DFT results

- ordered Mg$_{0.5}$Cd$_{0.5}$O (space group R3m), 2 GPa: evGW@r2SCAN calculated smallest direct gap 2.771 eV
- hexagonal boron nitride: B3PW91 calculated smallest direct gap 6.321 eV [measured: BN (hexagonal (h-BN), P63/mmc): smallest direct gap = 6.45 eV (film, doped, 300 K, photocurrent excitation spectroscopy)]
- MgCd7SSe7 (space group P3m1), -0.5% biaxial strain in the (0001) plane: DFT-HSE06 calculated smallest direct gap 1.671 eV, strain energy 0.380 meV atom⁻¹, average in-plane normal stress (+ tensile, − compressive) -0.433 GPa
- Al1 As1 Ga1 Sb1 (space group P3m1), ε$_{biax}$ = -1.2% in the (0001) plane: DFT-HSE06 calculated smallest direct gap 0.993 eV
- H2 K1 P1 (space group Imm2): DFT-r2SCAN calculated smallest direct gap 2.657 eV
- In1 N3 Sc2 (space group P$\bar{3}$m1), 2 GPa: GW (G0W0 from PBE) calculated smallest direct gap 3.230 eV
- BaTiN2 (space group P4/nmm): DFT-HSE06 calculated smallest direct gap 1.935 eV
- rutile MgF2 (space group P42/mnm), +3% shear strain between [001] and [110]: HSE06@PBE calculated smallest direct gap 9.330 eV [measured: unstrained MgF2 (P42/mnm): band gap = 12.4 eV (reflectance)]